First-principles data

r2SCAN run on Yb3Ge5 (P-62m) finished: bulk modulus = 59 GPa
r2SCAN0 run on Sr8Zr7RuO24 (P-1) finished: calculated bandgap energy = 3.33 eV
r2SCAN run on SmCuO2 (R-3m), (01-12) surface (remark: 4f levels left out) finished: ionisation energy = 4.46 eV
r2SCAN run on IrPt2 (P-3m1), interstitial fluorine finished: binding energy of a single interstitial F atom = -1.82 eV, excess volume of the cell with one added F atom over the pristine cell = 15.7 Å^3, total magnetic moment of the cell with one extra F atom relative to the pristine cell = 0.00 μB
HSE06 run on potassium thiotellurite (Pnma) finished: calculated bandgap energy = 3.05 eV
r2SCANh run on Sr7Mg16PdP16 (Cm), NM calculation finished: cell volume per atom = 23.0 A^3/atom
r2SCAN run on CuAl2-type diiron boride (332) finished: surface energy γ = 2.83 J m⁻²
a hydrogen-like model (on r2SCAN's band mass) run on Ga8BiAs7 (F-43m), silicon-for-gallium substitution (remark: a hydrogen-like estimate) finished: donor level below the CBM (HSE06) = 0.00 eV, deepest defect level from the nearest band edge (HSE06) = 0.00 eV
r2SCAN run on ZrTiN2 (R-3m), dilute Bi solute finished: solution enthalpy ΔH_sol of bismuth = 5.18 eV, dissolution energy of bismuth at saturation = 5.18 eV, volume change per Bi solute atom = 8.1 Å^3
HSE06 run on Zn2Sc2O5 (R3m) finished: calculated bandgap energy = 4.26 eV
r2SCANh run on Ag7Cd4InGe4S16 (P1) finished: ρ = 4.73 g/cm3, signed distance to the hull of all other phases (positive above) = 52 meV per atom
r2SCAN run on Ni15ZnGe4 (P4/mmm) finished: bulk modulus = 209 GPa
r2SCAN run on HoZrPt6 (Fm-3m) finished: G = 95 GPa, Young's modulus (Y) = 250 GPa
r2SCAN run on Mn3Pd5Sn2 (10-17) (R-3m) finished: electron work function = 4.27 eV
DD-r2SCANH with spin-orbit coupling run on cubic BaZrO3 (Pm-3m) finished: calculated bandgap energy = 5.57 eV; vs experimental value: band gap = 4.74 eV (cubic perovskite, UV-visible transmittance)
r2SCAN+rVV10 run on RbSnTe3 (010) (P-1) finished: surface energy γ = 0.17 J m⁻²